Computed values

* CsSrF₃ (P4/mbm, no. 127), neutral Cs-on-Sr antisite defect, 40-site supercell: r²SCAN+D3(BJ) calculated max. energy gap near EF 6.524 eV, calculated energy separation between the highest filled and lowest empty states 0.151 eV
* MgIn₂Se₄ (I4̄2m, no. 121), S-for-Se substitution, 12.5% S substitution: LDA calculated max. energy gap near EF 0.943 eV, calculated energy separation between the highest filled and lowest empty states 0.943 eV
* YInGa₄N₆ (Cm, no. 8): PBEsol calculated max. energy gap near EF 1.457 eV, calculated energy separation between the highest filled and lowest empty states 1.457 eV
* stannite Cu2HgSnSe4 (I-42m): HSE06 calculated max. energy gap near EF 0.292 eV, calculated energy separation between the highest filled and lowest empty states 0.292 eV; vs expt.: band gap = 0.17 eV (stannite, 300 K, direct)
* antifluorite Mg₂Ge (Fm3̄m, no. 225): vdW-DF2 calculated max. energy gap near EF 0.356 eV, calculated energy separation between the highest filled and lowest empty states 0.356 eV; vs expt.: band gap = 0.57 eV (optical indirect gap)
* Sr₂Bi₂O₅ (P2₁/c, no. 14): CAM-B3LYP calculated max. energy gap near EF 6.102 eV, calculated energy separation between the highest filled and lowest empty states 6.102 eV
* La₅GaTe₈ (I4̄, no. 82): HSE06 calculated max. energy gap near EF 1.458 eV, calculated energy separation between the highest filled and lowest empty states 1.458 eV
* Zn₃SSe₂ (Cc, no. 9), I-for-S substitution, substitution level 1/6: HSE06 calculated max. energy gap near EF 2.432 eV, calculated energy separation between the highest filled and lowest empty states 0.000 eV
* alpha-CuP₂O₄H₄: rVV10 calculated max. energy gap near EF 3.256 eV, calculated energy separation between the highest filled and lowest empty states 0.992 eV
* ordered Rb₀.₅Li₀.₅Cl (P4/nmm, no. 129), Br-for-Cl substitution (4-fold site), 12.5% Br substitution: PBEsol calculated max. energy gap near EF 4.377 eV, calculated energy separation between the highest filled and lowest empty states 4.377 eV
* Ga₃AlN₂P₂ (Amm2, no. 38), neutral Al-on-Ga antisite defect (site 2 of 2), 32-site supercell: HSE06 calculated max. energy gap near EF 0.387 eV, calculated energy separation between the highest filled and lowest empty states 0.387 eV
* ordered GaSe₀.₇₅S₀.₂₅ (C2/m, no. 12), neutral Se-on-Ga antisite defect (site 4 of 4), 32-site supercell: r²SCAN0 (remark: doubtful) calculated max. energy gap near EF 1.806 eV
* ordered AlAs₀.₂Sb₀.₈ (I4̄, no. 82), neutral Al-site vacancy (next to 4 Sb), 40-site supercell: HSE12 (remark: doubtful) calculated max. energy gap near EF 1.025 eV, total spin magnetic moment of the cell 3 μ_B, maximum site-projected spin moment 0.349 μ_B
* SiO₂ (Ibam, no. 72), Se-for-O substitution (site 1 of 2), 8.33% Se substitution: HISS calculated max. energy gap near EF 6.029 eV, calculated energy separation between the highest filled and lowest empty states 6.029 eV; vs expt.: undoped SiO2 (quartz, P3121): band gap = 9.0 eV (approximate)
* β-BiTaO₄, Ir-for-Ta substitution (site 1 of 2), substitution level 1/4: r2SCAN calculated max. energy gap near EF 1.402 eV, calculated energy separation between the highest filled and lowest empty states 0.453 eV; vs expt.: undoped BiTaO4 (P-1): band gap = 3.06 eV (powder, UV-vis diffuse reflectance)
* scheelite-type LuVO₄ (I4₁/a, no. 88), La-for-vanadium substitution, 12.5% La substitution: DD-RSH-CAM (remark: doubtful: the cell's symmetry or starting geometry may have kept it from a lower structure) calculated max. energy gap near EF 2.659 eV, calculated energy separation between the highest filled and lowest empty states 0.950 eV, maximum site-projected spin moment 0.462 μ_B; vs expt.: undoped LuVO4 (I41/amd): band gap = 3.87 eV (luminescence excitation spectra)
* Zn8S5Se3 (Pmm2), As substituting for Se (site 2 of 2), 1 in 6: vdW-DF-cx calculated max. energy gap near EF 1.194 eV, calculated energy separation between the highest filled and lowest empty states 0.000 eV
* SrBiNO5 (P1), As substituting for Bi, 1 in 4: DD-r²SCANH calculated max. energy gap near EF 4.514 eV, calculated energy separation between the highest filled and lowest empty states 4.514 eV
* CaSeO₄ (Cmce, no. 64): r²SCAN+D3(BJ)-ATM calculated max. energy gap near EF 4.570 eV, calculated energy separation between the highest filled and lowest empty states 4.570 eV
* AgGeTaO5 (C2/c), neutral Ge vacancy, 32-atom cell: HSE06 calculated max. energy gap near EF 3.389 eV, calculated energy separation between the highest filled and lowest empty states 0.459 eV
* InGaAl₃N₅ (Cm, no. 8), neutral Al-site vacancy (site 2 of 3), 30-site supercell: r²SCAN+rVV10 calculated max. energy gap near EF 1.327 eV, calculated energy separation between the highest filled and lowest empty states 0.481 eV
* KAlS2 (C2/c): AM05 calculated max. energy gap near EF 3.515 eV, calculated energy separation between the highest filled and lowest empty states 3.515 eV
* PbCO₂Cl (C2/m, no. 12), I-for-Cl substitution, substitution level 1/8: GW (G0W0@HSE06) calculated max. energy gap near EF 5.324 eV, calculated energy separation between the highest filled and lowest empty states 5.324 eV
* Bi2Al4O9 (Pbam), Zr substituting for Bi, 1 in 4: SOGGA calculated max. energy gap near EF 2.715 eV, calculated energy separation between the highest filled and lowest empty states 0.000 eV